{"compound": "CdIn2GeN4", "space_group": "I-42m", "method": "AMSET without the carriers' screening of phonons (r²SCAN's bands fitted to HSE06's, with spin-orbit coupling)", "mobility of holes at 300 K by AMSET [cm²/(V s)]": 73, "peak power factor with holes at 300 K by AMSET [μW/(cm K²)]": 18.2, "Seebeck coefficient with 10¹⁹ holes per cm³ at 300 K by AMSET [μV/K]": 327, "peak figure of merit with holes at 300 K for an assumed lattice": 0.32, "mobility of holes at 300 K by AMSET along the second-best axis [cm²/(V s)]": 53, "rate at which polar phonons scatter holes in the pure crystal at 300 K [per ps]": 23.2}
{"compound": "InTe (indium monotelluride)", "space_group": "P6_3/mmc", "method": "AMSET without the carriers' screening of phonons (r²SCAN's bands fitted to HSE06's, with spin-orbit coupling)", "mobility of holes at 300 K by AMSET [cm²/(V s)]": 207, "peak power factor with holes at 300 K by AMSET [μW/(cm K²)]": 6.2, "Seebeck coefficient with 10¹⁹ holes per cm³ at 300 K by AMSET [μV/K]": 186, "peak figure of merit with holes at 300 K for an assumed lattice": 0.17, "mobility of holes at 300 K by AMSET along the second-best axis [cm²/(V s)]": 63, "rate at which polar phonons scatter holes in the pure crystal at 300 K [per ps]": 33.7, "experimental value": "InTe (I4/mcm): hole mobility = 21 cm²/(V s) (polycrystal, 6.8e+19 carriers per cm³, 295 K, Hall mobility, Hall effect and resistivity)"}
{"compound": "CdIn2SnP4", "space_group": "I-42m", "system": "temperature: 300, bands: hse06, carriers: holes, doping: 19", "method": "AMSET without the carriers' screening of phonons (r²SCAN's bands fitted to HSE06's, with spin-orbit coupling)", "mobility of holes at 300 K by AMSET [cm²/(V s)]": 193, "mobility of holes at 300 K by AMSET along the second-best axis [cm²/(V s)]": 175, "share of polar phonons in the pure crystal's scattering of holes at 300 K [%]": 90, "rate at which polar phonons scatter holes in the pure crystal at 300 K [per ps]": 17.0, "mobility with 10¹⁹ holes per cm³ at 300 K by AMSET [cm²/(V s)]": 81, "conductivity with 10¹⁹ holes per cm³ at 300 K by AMSET [S/cm]": 129}
{"compound": "Ag2CdSiSe4", "space_group": "I-42m", "method": "AMSET without the carriers' screening of phonons (r²SCAN's bands fitted to HSE06's, with spin-orbit coupling)", "mobility of holes at 300 K by AMSET [cm²/(V s)]": 22, "peak power factor with holes at 300 K by AMSET [μW/(cm K²)]": 8.4, "Seebeck coefficient with 10¹⁹ holes per cm³ at 300 K by AMSET [μV/K]": 384, "peak figure of merit with holes at 300 K for an assumed lattice": 0.22, "mobility of holes at 300 K by AMSET along the second-best axis [cm²/(V s)]": 31, "rate at which polar phonons scatter holes in the pure crystal at 300 K [per ps]": 82.5}
{"compound": "LiCd2InSe4", "space_group": "Pmn2_1", "system": "temperature: 300, carriers: holes, doping: 19", "method": "AMSET in r²SCAN with spin-orbit coupling", "mobility of holes at 300 K by AMSET [cm²/(V s)]": 13, "Seebeck coefficient with 10¹⁹ holes per cm³ at 300 K by AMSET [μV/K]": 350, "peak power factor with holes at 300 K by AMSET [μW/(cm K²)]": 12.9}
{"compound": "rock-salt MgS", "space_group": "Fm-3m", "system": "temperature: 300, bands: hse06, carriers: holes, doping: 19", "method": "AMSET without the carriers' screening of phonons (r²SCAN's bands fitted to HSE06's, with spin-orbit coupling)", "mobility of holes at 300 K by AMSET [cm²/(V s)]": 16, "mobility of holes at 300 K by AMSET along the second-best axis [cm²/(V s)]": 16, "share of polar phonons in the pure crystal's scattering of holes at 300 K [%]": 87, "rate at which polar phonons scatter holes in the pure crystal at 300 K [per ps]": 83.6, "mobility with 10¹⁹ holes per cm³ at 300 K by AMSET [cm²/(V s)]": 11, "conductivity with 10¹⁹ holes per cm³ at 300 K by AMSET [S/cm]": 18}
{"compound": "MgZnS2", "space_group": "Pna2_1", "system": "temperature: 300, bands: hse06, carriers: holes, doping: 19", "method": "AMSET without the carriers' screening of phonons (r²SCAN's bands fitted to HSE06's, with spin-orbit coupling)", "mobility of holes at 300 K by AMSET [cm²/(V s)]": 12, "mobility of holes at 300 K by AMSET along the second-best axis [cm²/(V s)]": 12, "share of polar phonons in the pure crystal's scattering of holes at 300 K [%]": 84, "rate at which polar phonons scatter holes in the pure crystal at 300 K [per ps]": 77.9, "mobility with 10¹⁹ holes per cm³ at 300 K by AMSET [cm²/(V s)]": 8, "conductivity with 10¹⁹ holes per cm³ at 300 K by AMSET [S/cm]": 12}
{"compound": "Tl2TiO3", "space_group": "Pnma", "method": "AMSET without the carriers' screening of phonons (r²SCAN's bands fitted to HSE06's, with spin-orbit coupling)", "mobility of holes at 300 K by AMSET [cm²/(V s)]": 2, "peak power factor with holes at 300 K by AMSET [μW/(cm K²)]": 4.2, "Seebeck coefficient with 10¹⁹ holes per cm³ at 300 K by AMSET [μV/K]": 498, "peak figure of merit with holes at 300 K for an assumed lattice": 0.11, "mobility of holes at 300 K by AMSET along the second-best axis [cm²/(V s)]": 2, "rate at which polar phonons scatter holes in the pure crystal at 300 K [per ps]": 257.5}